DFT results

| crystal | symmetry | system | lab value | method | bulk modulus [GPa] |
|---|---|---|---|---|---|
| TaCoNiAl intermetallic | P4mm | - | - | SevenNet-0 (machine-learned potential) | 181 |
| beryllium mercury sulfide BeHgS₂ | P4̄m2 | - | - | DFT (PBEsol) | 76 |
| tin silicide SnSi₃ | P3m1 | +2% biaxial strain in the (0001) plane | - | DFT (PBEsol) | 63 |
| barium copper selenide BaCu₂Se₂ | I4/mmm | - | - | PET-OMAD-S (machine-learned potential) | 60 |
| AlB2-type TiB₂ | - | - | bulk modulus 246 GPa (ceramic, average over several tests, plate impact tests) | DFT (PBE) | 255 |
| L12 Ir₃Zr | Pm3̄m | - | - | DFT (PBEsol) | 300 |
| zinc oxide ZnO | F4̄3m | at 1.5 GPa | ZnO (P63mc) at ambient pressure: bulk modulus 144 GPa | DFT (PBEsol) | 154 |
| Rh₂CuAl intermetallic | P4/mmm | - | - | DFT-LDA | 234 |
| InB3N4 | P-43m | - | - | DFT (PBE) | 262 |
| yttrium cobalt silicide YCo₂Si₂ | I4/mmm | - | - | PET-OMAD-S (machine-learned potential) | 149 |
| Rb₄Br₃Cl | Pm3̄m | - | - | DFT (PBEsol) | 14 |
| beta-PbF₂ | - | - | bulk modulus 63 GPa (at 296 K, from adiabatic elastic data) | DFT (PBE) | 67 |